Simulation summary

LiMoOsAl intermetallic [F-43m], (001) in-plane biaxial strain of +2.4%, no out-of-plane cell relaxation by PET-OMat-S (machine-learned potential) -> E_strained − E_unstrained 19.02 meV atom⁻¹, mean in-plane stress σ∥ (positive = tensile) 8.665 GPa
Ni5BiTe2 (nickel bismuth telluride) [I4/mmm] by rVV10 -> min. optical phonon freq. at Γ (imag. as negative) 52.46 cm^-1
neon [Pm-3n] by r2SCAN+D3(BJ) -> calculated direct gap Eg,dir 12.99 eV [expt.: Ne (Fm-3m): optical gap = 17.36 eV (n=1 exciton in VUV absorption)]
Ir5RhSi4 [C2/m] by hybrid DFT (HSE06) -> average DOS within approximately ±0.2 eV of the Fermi level 0.178 states/eV per atom
Ti3NbAl2N2 (titanium niobium aluminum nitride) [P3m1] by HISS+SOC -> calculated energy gap 0.00 eV
Hf3Te (hafnium telluride) [Pm-3n] by PET-OMAD-S (machine-learned potential) -> V/N 20.8 Å³ per atom
V6Al2C (vanadium aluminum carbide) [Immm] by DFT (r2SCAN) (remark: without LO-TO splitting) -> maximum zone-center phonon frequency (no LO-TO splitting) 732 cm^-1
calcium diantimonide [P21/m] by MACE-MPA-0 (machine-learned potential) -> min. optical phonon freq. at Γ (imag. as negative) 48.76 cm^-1
RuSn2 intermetallic [I4/mcm], ε_biax = +1% in the (110) plane by PET-OMAD-S (machine-learned potential) -> E_strained − E_unstrained 2.506 meV atom⁻¹, mean in-plane stress σ∥ (positive = tensile) 2.092 GPa
CsKRb2Mg4P4 [I4mm], ε_biax = +2% in the (100) plane by evGW@r2SCAN -> calculated energy gap 2.69 eV
MgZnSe2 [I-42d] by DFT (r2SCAN) -> mean phonon thermal conductivity κph at a temperature of 300 K 12.89 W/m·K, in-plane (⊥ c) lattice thermal conductivity at room temperature 12.61 W/m·K, c-axis component of the lattice thermal conductivity tensor at room temperature 13.46 W/m·K, average κL at room temperature (isotopically pure) 13.52 W/m·K
Sr2IrH5 [I4mm] by DFT (PBEsol) (remark: doubtful) -> static dielectric constant 14.0
PbGe2Si3N8 [R-3m] by DFT-LDA -> K0 237 GPa
MgCdSSe [P3m1], at 3 GPa by DFT (PBEsol) -> electron band mass 0.17 m_e
V2CGa [P63/mmc] by hybrid DFT (HSE06) -> calculated energy gap 0.00 eV
NbAu2 intermetallic [P6/mmm], at 12 GPa by hybrid DFT (HSE06) (remark: without LO-TO splitting) -> maximum zone-center phonon frequency (no LO-TO splitting) 192 cm^-1
SrMg3La2 [P4/mmm] by DFT (r2SCAN) -> room-temperature resistivity 72.7 μΩ-cm
LaYSbO2 [I4mm] by DFT (PBEsol) -> c-axis resistivity–mean free path product 5526 10⁻¹⁶ Ω m²
GaAl2P3 [Immm] by PET-OMAD-S (machine-learned potential) -> V/N 16.1 Å³ per atom
AgHg2BSe3S [Pmn21] by DFT (r2SCAN) -> formation energy from the elements -0.23 eV/atom
MgTl2S4 (magnesium thallium sulfide) [R-3m] by rVV10 -> formation energy from the elements -0.59 eV/atom
Bi4Se3O4 [Amm2] by WC (remark: doubtful) -> electron band mass 0.41 m_e
ordered Ge0.25Si0.75 [R-3], uniaxial strain ε = +1% along [0001] by PET-OMAD-S (machine-learned potential) -> E_strained − E_unstrained 0.484 meV atom⁻¹, uniaxial stress (+ tensile, − compressive) 0.851 GPa
CdSb2 (cadmium antimonide) [I4122], ε_biax = -0.75% in the (110) plane by DFT (r2SCAN) -> lattice strain perpendicular to the (110) planes 0.420 %
YTiP2 [R-3m] by DFT (PBEsol) -> formation energy from the elements -1.39 eV/atom
LaAuGa2 intermetallic [R-3m] by DFT (PBEsol) -> average DOS within approximately ±0.2 eV of the Fermi level 0.486 states/eV per atom, ⟨vF⟩ 5.345 10⁵ m/s
WNi2 intermetallic [Immm] by DFT (r2SCAN) -> mass per unit volume 13.73 g/cc, average distance from each atom to its closest neighbor 2.533 Å, lattice parameter along the a axis 2.636 Å, cell parameter along the b axis 3.608 Å, unit cell dimension c 7.660 Å, average W-site bond length (12 nearest neighbors) 2.584 Å
ordered GaTe0.5Se0.5 [Pm] by DFT-LDA -> K0 29 GPa
YSc2Ga3N6 (yttrium scandium gallium nitride) [P-3m1] by DFT (PBEsol) -> electron band mass 0.28 m_e
ordered Ga0.25Al0.75N [Cm], ε_biax = -0.5% in the (001) plane by DFT (r2SCAN) -> E_strained − E_unstrained 0.763 meV atom⁻¹, mean in-plane stress σ∥ (positive = tensile) -2.097 GPa
LaCd3Al2 intermetallic [P6/mmm] by PET-OMat-S (machine-learned potential) (remark: without LO-TO splitting) -> maximum zone-center phonon frequency (no LO-TO splitting) 277 cm^-1
La2AlTe (lanthanum aluminum telluride) [Cmcm] by hybrid DFT (HSE06) (remark: without LO-TO splitting) -> maximum zone-center phonon frequency (no LO-TO splitting) 278 cm^-1